First-principles data

| Formula | Symmetry | Case | Theory | Remark | Result | measured |
|---|---|---|---|---|---|---|
| B2 ScAg | Pm-3m | - | SCAN | - | atomic volume 19.6 Å³/atom | volume 19.86 Å³/atom (diffraction) |
| MgLa4Ag2Zn intermetallic | R-3m, no. 166 | [0001] axis strained uniaxially by +1% | r²SCAN | - | strain averaged over the two transverse directions -0.248 % | - |
| Cu2GeTe3 | Immm, no. 71 | - | GGA-PBEsol | - | computed E_gap 0.00 eV | - |
| La2PdAs2 (lanthanum palladium arsenide) | P6_3/mmc, no. 194 | at a pressure of 0.5 GPa | AM05 | - | reflectivity R(λ = 589 nm) 40.29 %; refractive index at 589 nm 3.553; extinction coefficient at 589 nm 1.753; refractive index at 193 nm 1.589; extinction coefficient at 193 nm 2.241 | - |
| InSbSe2 | R-3m, no. 166 | - | LDA | - | softest optical mode frequency at q = 0 (negative if unstable) 66.80 cm-1 | - |
| C8H2Br4O4 | C2/m, no. 12 | - | HSE06+BSE | - | binding energy of the lowest Q = 0 exciton 1.483 eV; lowest dipole-allowed exciton energy 2.986 eV; refractive index at λ = 589 nm from the Bethe–Salpeter equation 1.993 | - |
| LaNi7O12 (lanthanum nickel oxide) | Im-3, no. 204 | - | CHGNet 0.3.0 (machine-learned potential) | - | atomic volume 9.8 Å³/atom | - |
| C4H7I2NS2 | Cc, no. 9 | - | SevenNet-l3i5 (machine-learned potential) | - | atomic volume 19.0 Å³/atom | volume 15.58 Å³/atom (293 K, diffraction) |
| SrPdBr6 (strontium palladium bromide) | R-3m, no. 166 | - | r²SCAN | doubtful | CBM effective mass 0.23 m_0 | - |
| MgPb4S5 (magnesium lead sulfide) | R-3m, no. 166 | [11-20] axis strained uniaxially by -0.5% | HSE06 | - | cell length c 50.99 angstrom; mass density 6.838 g/cm³; average nearest-neighbour interatomic distance 2.881 angstrom; shortest Mg–neighbor distance in the first coordination shell 2.716 angstrom; longest Mg bond length in the first coordination shell 2.737 angstrom; strain averaged over the two transverse directions 0.162 % | - |
| Ba2PbMnO6 (barium lead manganese oxide) | P-3m1, no. 164 | FM configuration | r²SCAN | - | largest single-site spin moment (m_max) 2.842 Bohr magnetons | - |
| FeAl | Pm-3m | +0.8% biaxial strain in the (111) plane | EAM (force field) | - | strain energy 0.956 meV/atom; average in-plane stress (tensile positive) 1.393 GPa | - |
| MnAu9Ni2 intermetallic | P4/mmm, no. 123 | - | GGA-PBEsol | - | mass density 17.13 g/cm³; average nearest-neighbour interatomic distance 2.790 angstrom; lattice parameter a 3.993 angstrom; cell length c 11.82 angstrom; average of the 12 shortest interatomic distances from the Ni site 2.799 angstrom | - |
| BaSrHf2O6 (barium strontium hafnium oxide) | R3m, no. 160 | lattice parameters set to BaSrTi2O6 values | BEEF-vdW | - | CBM effective mass 0.47 m_0 | - |
| SrMgSn2Se4 (strontium magnesium tin selenide) | Cmmm, no. 65 | (100) biaxial strain, ε = +1.5% | r²SCAN | - | atomic volume 26.9 Å³/atom | - |
| WMo2Se6 (tungsten molybdenum selenide) | P-6m2, no. 187 | - | r²SCAN | - | CBM effective mass 0.57 m_0 | - |
| BeZn3TeS3 | R3m, no. 160 | - | HSE06 | - | median energy of optical transitions 6.906 eV | - |
| BaPbTi2O6 (barium lead titanium oxide) | Amm2, no. 38 | at a pressure of 5 GPa | GGA-PBEsol | without LO-TO splitting | highest optical phonon frequency at Γ 713 cm-1 | - |
| Pb3ZnSSe3 | Amm2, no. 38 | at a pressure of 1.5 GPa | M11 | - | computed direct band gap 5.064 eV | - |
| C15 LaFe2 | - | - | r2SCAN+rVV10 | - | D(E) averaged from about 0.2 eV below to about 0.2 eV above EF 0.963 states/eV per atom; spin polarization near the Fermi level -58.04 %; largest single-site spin moment (m_max) 2.620 Bohr magnetons | - |
| ScTaBi intermetallic | I4/mmm, no. 139 | - | PET-OMAD-S (machine-learned potential) | - | bulk modulus K 100 GPa | - |
| SrAg2GeS3Se | P2_1, no. 4 | - | vdW-DF3-opt2 | doubtful: it includes the strain energy of another functional's geometry | total-energy difference E − E(ordered P1) -0.487 meV/atom | - |
| FePd2 intermetallic | Pnma, no. 62 | - | r²SCAN | - | D(E) averaged from about 0.4 eV below to about 0.4 eV above EF 0.685 states/eV per atom; spin polarization near the Fermi level -66.39 %; largest single-site spin moment (m_max) 3.392 Bohr magnetons | - |
| Ta2Ni3PdAu2 intermetallic | Ibam, no. 72 | Ibam ordered phase, 50% dissimilar pairs | HSE06 | doubtful: it includes the strain energy of another functional's geometry | heat of formation -0.18 eV/atom | - |
| Cr3Ir intermetallic | Pm-3n, no. 223 | (001) biaxial strain, ε = +1.5% | r²SCAN | doubtful | average in-plane stress (tensile positive) 7.162 GPa | - |
| CsInTe (cesium indium telluride) | Cmcm, no. 63 | - | r²SCAN | - | atomic volume 43.1 Å³/atom | - |
| In5AlAs4Sb2 | P3m1, no. 156 | - | r²SCAN | - | lattice parameter a 4.373 angstrom; cell length c 21.50 angstrom; mass density 5.335 g/cm³; average nearest-neighbour interatomic distance 2.640 angstrom | - |
| VFeCoNi intermetallic | Pmmm, no. 47 | - | LDA | without LO-TO splitting | highest optical phonon frequency at Γ 296 cm-1 | - |
| Cd2SnSiAs2Sb2 | P1, no. 1 | - | GGA-PBEsol | - | heat of formation -0.01 eV/atom | - |
| B1 USb | - | - | PBEsol+SOC | - | D(E) averaged from about 0.2 eV below to about 0.2 eV above EF 3.231 states/eV per atom; largest single-site spin moment (m_max) 1.953 Bohr magnetons; highest atom-resolved orbital moment mL in absolute value 3.181 Bohr magnetons | ordered moment 2.85 μB (for U) |
| Li3TaO4 (lithium tantalum oxide) | I-43m, no. 217 | - | HSE06 | - | mass density 5.937 g/cm³; average nearest-neighbour interatomic distance 1.965 angstrom; lattice parameter a 8.409 angstrom; average of the 3 shortest interatomic distances from the Ta site 1.876 angstrom | - |
| Hg2Ge2PAs3 | C2 | C2 order with 42% unlike pairs | ωB97X | doubtful: it includes the strain energy of another functional's geometry | energy relative to the C2 ordering with 50% unlike pairs 3.793 meV/atom | - |